compound & space group & case & theory & result & observed \\
\hline
Na2CN2 & C2/m & - & GGA-PBEsol & lattice constant a 5.016 Å; lattice constant b 4.949 Å; lattice constant c 5.480 Å; density 2.222 g/cm³; mean distance to the nearest neighbour 1.707 Å; β of the conventional cell 109.1 ° & - \\
stannite HgCu$_2$SiTe$_4$ & - & pressurized to 4 GPa & HSE & lattice constant a 6.022 Å; lattice constant c 11.64 Å; density 6.814 g/cm³; mean distance to the nearest neighbour 2.541 Å; shortest distance from Te to its first shell of neighbours 2.498 Å; longest distance from Te to its first shell of neighbours 2.785 Å & HgCu2SiTe4 (tetragonal, I-42m) at ambient pressure: a = 6.092, c = 11.831 Å, density = 6.5416 g/cm³ (calculated from X-ray cell) \\
BiSeI (bismuth selenoiodide) & P2$_1$/m, no. 11 & (100) plane strained biaxially by +0.5% & r2SCAN+D3(BJ) & lattice constant a 6.758 Å; lattice constant b 4.247 Å; lattice constant c 7.564 Å; density 6.352 g/cm³; mean distance to the nearest neighbour 2.950 Å; shortest distance from I to its first shell of neighbours 3.244 Å & unstrained BiSeI (Pnma): density = 7.16 g/cm³ (298 K, X-ray) \\
EuPd intermetallic & Cmcm, no. 63 & - & GGA-PBEsol & lattice constant a 3.958 Å; lattice constant b 10.87 Å; lattice constant c 4.357 Å; density 9.154 g/cm³; mean distance to the nearest neighbour 2.900 Å & - \\
Ti$_4$CoAg intermetallic & P4/mmm, no. 123 & - & GGA-PBEsol & lattice constant a 2.930 Å; lattice constant c 10.62 Å; density 6.526 g/cm³; mean distance to the nearest neighbour 2.675 Å & - \\
Pd9CuSn2 & P4/mmm & +2% uniaxial strain along [110] & r²SCAN & lattice constant a 4.034 Å; lattice constant c 11.46 Å; density 11.21 g/cm³; mean distance to the nearest neighbour 2.756 Å; shortest distance from Sn to its first shell of neighbours 2.783 Å; longest distance from Sn to its first shell of neighbours 2.878 Å & - \\
scandium hafnium phosphide (Sc$_8$HfP$_6$) & R-3, no. 148 & pressurized to 1.5 GPa & r²SCAN & lattice constant a 6.423 Å; lattice constant c 25.37 Å; density 3.980 g/cm³; mean distance to the nearest neighbour 2.561 Å; mean distance from the Hf site to its 6 nearest neighbours 2.617 Å & - \\
Mg3Cd3S4Se2 & P3m1 & -1.5% biaxial strain in the (0001) plane & HSE & lattice constant a 4.096 Å; lattice constant c 20.50 Å; density 3.882 g/cm³; mean distance to the nearest neighbour 2.508 Å; shortest distance from Mg to its first shell of neighbours 2.448 Å; longest distance from Mg to its first shell of neighbours 2.572 Å & - \\
Co2AgNi5 & P2 & -0.75% biaxial strain in the (001) plane & r²SCAN & lattice constant a 4.269 Å; lattice constant b 5.118 Å; lattice constant c 4.342 Å; density 9.518 g/cm³; mean distance to the nearest neighbour 2.443 Å; shortest distance from Ag to its first shell of neighbours 2.528 Å & - \\
Cr$_2$Rh$_3$Cu intermetallic & P4/mmm, no. 123 & - & GGA-PBEsol & lattice constant a 2.650 Å; lattice constant c 10.67 Å; density 10.55 g/cm³; mean distance to the nearest neighbour 2.547 Å & - \\
GaInSbAs & Cm, no. 8 & pressurized to 1 GPa & r²SCAN & lattice constant a 14.29 Å; lattice constant b 4.303 Å; lattice constant c 7.457 Å; density 5.607 g/cm³; mean distance to the nearest neighbour 2.559 Å; shortest distance from Ga to its first shell of neighbours 2.459 Å & - \\
C$_2$H$_6$Hg$_2$O$_6$S$_2$ & C2/c, no. 15 & pressurized to 6 GPa & HSE06+D3 & lattice constant a 14.12 Å; lattice constant b 7.838 Å; lattice constant c 8.479 Å; density 5.209 g/cm³; mean distance to the nearest neighbour 1.379 Å & - \\
Ru2Co5Ni3 & P3m1 & - & r²SCAN & lattice constant a 2.549 Å; lattice constant c 20.35 Å; density 9.754 g/cm³; mean distance to the nearest neighbour 2.481 Å & - \\
orthorhombic VCaO$_3$ & - & - & r²SCAN & lattice constant a 5.327 Å; lattice constant b 7.498 Å; lattice constant c 5.291 Å; density 4.369 g/cm³; mean distance to the nearest neighbour 1.999 Å & b = 7.543 Å (orthorhombic GdFeO3-type perovskite, four-axes X-ray diffraction, on the paper's own axes), density = 4.291 g/cm³ (perovskite type, X-ray cell volume) \\
Rb2BaZn2S4 & P-1 & - & r²SCAN & lattice constant a 4.144 Å; lattice constant b 8.520 Å; lattice constant c 8.560 Å; density 3.596 g/cm³; mean distance to the nearest neighbour 2.645 Å & - \\
La$_2$SiO$_5$ (lanthanum oxyorthosilicate) & C2/c, no. 15 & - & r²SCAN & lattice constant a 11.44 Å; lattice constant b 11.85 Å; lattice constant c 11.66 Å; density 4.921 g/cm³; mean distance to the nearest neighbour 1.911 Å; β of the conventional cell 98.80 ° & - \\
C$_4$H$_8$N$_2$OS & P2$_1$/c, no. 14 & pressurized to 2 GPa & r2SCAN+D3(BJ) & lattice constant a 3.891 Å; lattice constant b 15.26 Å; lattice constant c 9.355 Å; density 1.638 g/cm³; mean distance to the nearest neighbour 1.136 Å; shortest distance from H to its first shell of neighbours 1.010 Å & C4H8N2OS (P21/c): a = 5.079, b = 14.342 Å (single crystal, 298 K, single-crystal X-ray diffraction, on the paper's own axes) \\
CS$_2$ (carbon disulfide) & R-3c, no. 167 & pressurized to 1 GPa & HSE06+D3 & lattice constant a 11.84 Å; lattice constant c 15.06 Å; density 1.660 g/cm³; mean distance to the nearest neighbour 1.540 Å; mean distance from the S site to its first shell of neighbours 1.540 Å & CS2 (Cmce) at ambient pressure: density = 1.554 g/cm³ \\
Sn$_4$HfS$_8$Se$_2$ & C2/m, no. 12 & - & r2SCAN+D3(BJ) & lattice constant a 22.92 Å; lattice constant b 3.675 Å; lattice constant c 8.701 Å; density 4.994 g/cm³; mean distance to the nearest neighbour 2.574 Å; β of the conventional cell 104.3 ° & - \\
C$_8$H$_6$N$_2$O$_2$Te$_4$ & P-1, no. 2 & (010) plane strained biaxially by +3% & r2SCAN+D3(BJ) & lattice constant a 4.370 Å; lattice constant b 6.706 Å; lattice constant c 11.89 Å; density 3.346 g/cm³; mean distance to the nearest neighbour 1.362 Å; shortest distance from Te to its first shell of neighbours 2.035 Å & - \\
TaWSSe3 & P-3m1 & at 6 GPa & r2SCAN+D3(BJ) & lattice constant a 3.279 Å; lattice constant c 24.27 Å; density 9.314 g/cm³; mean distance to the nearest neighbour 2.496 Å; shortest distance from W to its first shell of neighbours 2.413 Å; longest distance from W to its first shell of neighbours 2.521 Å & - \\
strontium magnesium telluride (Sr$_2$MgTe$_3$) & P-3m1, no. 164 & P-3m1-type order, 33% pairs of dissimilar atoms & HSE & lattice constant a 4.544 Å; lattice constant c 11.21 Å; density 4.825 g/cm³; mean distance to the nearest neighbour 3.178 Å & - \\
titanium telluride (Ti$_3$Te) & Pm-3n, no. 223 & - & r²SCAN & lattice constant a 5.180 Å; density 6.479 g/cm³; mean distance to the nearest neighbour 2.667 Å; shortest distance from Te to its first shell of neighbours 2.896 Å; longest distance from Te to its first shell of neighbours 2.896 Å & - \\
hafnium nickel oxide (Hf$_3$NiO) & Cmcm, no. 63 & - & r²SCAN & lattice constant a 3.297 Å; lattice constant b 10.81 Å; lattice constant c 8.650 Å; density 13.14 g/cm³; mean distance to the nearest neighbour 2.341 Å & - \\